First-principles data

GGA-PBEsol predicts that CuTaS3 in Amm2 (on the lattice of NaTaS3) has a calculated energy band gap of 0.00 eV. When CuTaS3 (Pnma) is measured, the optical gap is 1.0 eV (roughly, at an unstated temperature, by diffuse reflectance, on a powder).

GGA-PBE gives ordered Sn0.5GeSi1.5N4 in #6 (+1% uniaxial strain along [001]) a distance from germanium to the furthest atom in its first coordination sphere of 1.882 Å and an average Poisson strain of -0.274 %.

PET-OMat-S (machine-learned potential) gives ordered Mg0.5Zn0.5O in #123 (+1.5% uniaxial strain along [110]) an E(ε) − E(0) of 1.025 meV atom⁻¹ and a tension-positive uniaxial stress of 2.144 GPa.

GGA-PBEsol predicts that Al2Ni in #164 (+1% biaxial strain in the (0001) plane) (remark: doubtful) has a mean Fermi speed of 5.799 10⁵ m/s.

GGA-PBEsol predicts that ordered AlSb0.25As0.75 in #215 has a compression modulus of 66 GPa.

MACE-MPA-0 (machine-learned potential) gives RuHfSi in #216 (on the lattice of HfCoSi) a frequency of the lowest Γ-point optical mode (negative values denote imaginary frequencies) of 195.1 cm^-1.

GGA-PBE gives GaCu2Ag3Fe2 in #47 a mass per unit volume of 8.911 g/cm^3, a mean nearest-neighbor separation of 2.668 Å, a unit-cell edge length a of 3.831 Å, a b lattice parameter of 4.079 Å, a lattice constant c of 7.537 Å and an average Fe-site bond length (12 nearest neighbors) of 2.755 Å.

r²SCAN predicts that iron(III) antimonate (FeSbO4) in #22 (+0.8% biaxial strain in the (100) plane) has a V/N of 12.5 Å3/atom.

PET-OMAD-S (machine-learned potential) gives Al2GaAs3 in #156 (-1% biaxial strain in the (11-20) plane) a V/N of 22.5 Å3/atom.

GGA-PBEsol predicts that K2CdHgBr6 in P4/mmm (at 4.5 GPa) has an average DOS within approximately ±0.2 eV of the Fermi level of 0.052 states/eV per atom.

GGA-PBEsol gives ordered ZnS0.5Se0.5 in #166 an average DOS within approximately ±0.2 eV of the Fermi level of 0.225 states/eV per atom and a mean Fermi speed of 4.127 10⁵ m/s.

PET-OMat-S (machine-learned potential) gives ordered IrNiSi0.5Ge0.5 in #156 a frequency of the lowest Γ-point optical mode (negative values denote imaginary frequencies) of 75.80 cm^-1.

LAK predicts that Mg2Co3Pt3C2 in P-4m2 has a total magnetic moment per atom of 0.54 μB per atom.

SCAN predicts that silicon diselenide (SiSe2) in #136 has a V/N of 21.9 Å3/atom. In the lab, SiSe2 (Ibam) shows a volume of 28.25 Å³/atom (diffraction).

optB86b-vdW gives VNb2HfO8 in #65 (+0.8% uniaxial strain along [001]) a spin polarisation in the vicinity of the Fermi level of 62.52 % and a largest on-site spin moment of 1.783 μB.

PBE+U predicts that HCrO2 in #63 has a total magnetic moment per atom of 0.75 μB per atom.

SevenNet-l3i5 (machine-learned potential) gives Fe3Mn in #123 (+2% biaxial strain in the (110) plane) (remark: doubtful: it relaxed to a cell whose proportions differ from the given one's by over 8%) an E(ε) − E(0) of 1.485 meV atom⁻¹ and an average in-plane stress (σxx + σyy)/2 (tensile > 0) of 0.491 GPa.

PBE+D3(BJ) gives ordered In0.5Ga0.5AlO3 in #8 (+1.5% biaxial strain in the (100) plane) an average electron effective mass of 0.30 m_0.

PBE+U predicts that Na2MnSnO4 in Pmn21 has a V/N of 15.8 Å3/atom.

HSE03 gives TiSi2O6 in #5 a calculated smallest direct gap of 5.668 eV.

HSE06@PBE gives AlGa2BP4 in #25 a calculated energy band gap of 1.73 eV.

rVV10 gives GeBiSb3Te7 in #156 (remark: without LO-TO splitting) a highest phonon wavenumber at q = 0 (without LO–TO splitting) of 156 cm^-1.

GGA-PBEsol predicts that ordered Cd0.25Zn0.75Se in #215 (+1.6% biaxial strain in the (001) plane) has a hole eff. mass (directional harmonic avg.) of 0.190 m_0, an E(ε) − E(0) of 2.257 meV atom⁻¹ and an average in-plane stress (σxx + σyy)/2 (tensile > 0) of 1.019 GPa.

GGA-PBEsol predicts that a 2D form of ReWS2Se2 has a mean nearest-neighbor separation of 2.425 Å, a separation of the outermost nuclei along the surface normal of 3.434 Å, a unit-cell edge length a of 3.150 Å, a b lattice parameter of 5.551 Å and an average W-site bond length (6 nearest neighbors) of 2.477 Å.